First-principles data

At the r2SCAN meta-GGA level, LaPtP (lanthanum platinum phosphide) (P2<sub>1</sub>3, no. 198) (remark: without spin-orbit coupling) shows a computed band gap of 0.1 eV.
At the r2SCAN+rVV10 level, Sc<sub>2</sub>SnSe<sub>4</sub> (scandium tin selenide) (Cmcm, no. 63) shows an energy of formation of -1.5 eV per atom.
Measurements on MgMoO4 (C2/m) find an optical gap of 4.97 eV (the energy at which the edge's Urbach tails converge, from 100 to 500 K, by optical absorption, on a single crystal). According to HSE06 hybrid DFT, MgMoO4 (P-1) has a computed least direct gap of 4.28 eV and a density of 4.68 g/cm³.
At the HSE06 hybrid DFT level, Sr₃AgHClF₃ (Imm2) (remark: or more) shows a hole mass in HSE06, in the heaviest direction of 50 mₑ and a least vertical distance from the holes' band to the next, near its edge, in HSE06 of 3.00 eV.
According to r2SCAN meta-GGA, Mo<sub>2</sub>O (molybdenum oxide) (I4<sub>1</sub>/amd, no. 141) has a root-mean-square Fermi velocity of 4.25 10⁵ m/s.
At the Boltzmann equation in PET-MAD, on a structure that the potential relaxed and DFT didn't level, BeSiF<sub>6</sub> (R-3, no. 148) (temperature: 300) shows a mean lattice thermal conductivity at 300 K by the Boltzmann equation in a learned potential of 5.01 W/(m K), a lattice thermal conductivity in its best direction at 300 K by the Boltzmann equation in a learned potential of 6.08 W/(m K), a lattice thermal conductivity in its worst direction at 300 K by the Boltzmann equation in a learned potential of 4.48 W/(m K), a ratio of the best direction's lattice thermal conductivity to the worst's at 300 K by the Boltzmann equation in a learned potential of 1.36, a mean lattice thermal conductivity with one isotope of each element at 300 K by the Boltzmann equation in a learned potential of 5.02 W/(m K) and a mean width of the phonons, as a share of their frequency, at 300 K by the Boltzmann equation in a learned potential of 6.26 %.
At the r2SCAN meta-GGA level, the (001) surface of SrB2O4 (Pbcn) shows an ionization potential of 6.2 eV.
At the r2SCAN meta-GGA level, Cs<sub>2</sub>Hf<sub>7</sub>O<sub>15</sub> (cesium hafnium oxide) (C2/m, no. 12) shows a volume of 16 Å³ per atom.